rVV10 gives Ge3S2Se in P21/m a calculated width of the largest electronic gap close to E_F of 0.618 eV and a calculated E_gap (HOMO-LUMO) of 0.618 eV.
PBEsol gives a gallium-on-boron substitution (site 1 of 3) in YB4 (yttrium tetraboride) in #127 (1 out of 32) a substitution energy of 4.82 eV.
vdW-DF-C09 predicts that Ta3TiCu6Ga2 intermetallic in #8 has a N(E) within ~0.4 eV of E_F of 0.850 states/eV per atom.
r²SCAN gives Sc6GeTe5 in #12 an elastic-constant Debye temperature T_D of 297.1 K.
PBEsol predicts that a (110) slab of zinc hafnium nitride (ZnHfN2) in #122 (6.6 Å thick layer) has an electron affinity of 2.77 eV.
r²SCAN+rVV10 gives rubidium potassium iron selenide (RbKFe2Se4) in #5 a maximum local spin moment of 3.392 μB.
r²SCAN+D3(BJ) predicts that BaZnO2 (barium zinc oxide) in #33 has a mean atomic volume of 16.8 Å³/atom. In experiments on BaZnO2 (P3121), the volume is 16.84 Å³/atom (diffraction).
HISS predicts that a (010) slab of Au2Al intermetallic in #36 (8.9 Å thick layer) (remark: doubtful: it includes the strain energy of another functional's geometry) has a surface energy γ of 1.24 J/m2.
r²SCAN+SOC predicts that a (10-11) slab of Ir (iridium) in #166 (11.7 Å thick layer) (remark: doubtful: it includes the strain energy of another functional's geometry) has a surface energy γ of 2.54 J/m2.
HISS predicts that LaYFe2CSi2 in Cm has a calculated band gap of 0.00 eV.
HSE06 predicts that a neutral Pt-on-Cu antisite in Pt2CuAl in I4/mmm (32-atom cell, from the pure elements) (remark: doubtful: it includes the strain energy of another functional's geometry) has a formation enthalpy of 0.64 eV.
LDA gives TaV3Ga2C2 in P3m1 a N(E) within ~0.4 eV of E_F of 0.550 states/eV per atom.
HSE06 gives a (010) slab of HfAu5 intermetallic in #65 (12.0 Å thick layer) (remark: doubtful: it includes the strain energy of another functional's geometry) a surface energy γ of 0.98 J/m2.
TASK predicts that a two-dimensional structure of NbPtS2Se2 in #6 (3 monolayers) has a N(E) within ~0.2 eV of E_F of 0.512 states/eV per atom.
MACE-MPA-0 (machine-learned potential) predicts that RbK2Ag3C6 in C2/m has an enthalpy of formation of 0.27 eV/atom.
vdW-DF3-opt1 gives a two-dimensional structure of HfSe2 (hafnium(IV) selenide) an electron affinity of 5.09 eV.